First-principles data

With r2SCAN, we obtain for CaHf3N4 (C2/m) an atomic volume of 12.1 Å³ per atom.
With r2SCAN+rVV10, we obtain for Al2CuAsSe2 (I-4m2) an atomic volume of 21.8 Å³ per atom.
Calculations on orthorhombic germanium disulfide with r2SCAN+rVV10 yield an atomic volume of 25.3 Å³ per atom. In the lab, it shows a volume of 24.82 Å³/atom (diffraction).
With HSE06+D3, we obtain for InSb3S6 (Cmc21) an atomic volume of 24.3 Å³ per atom.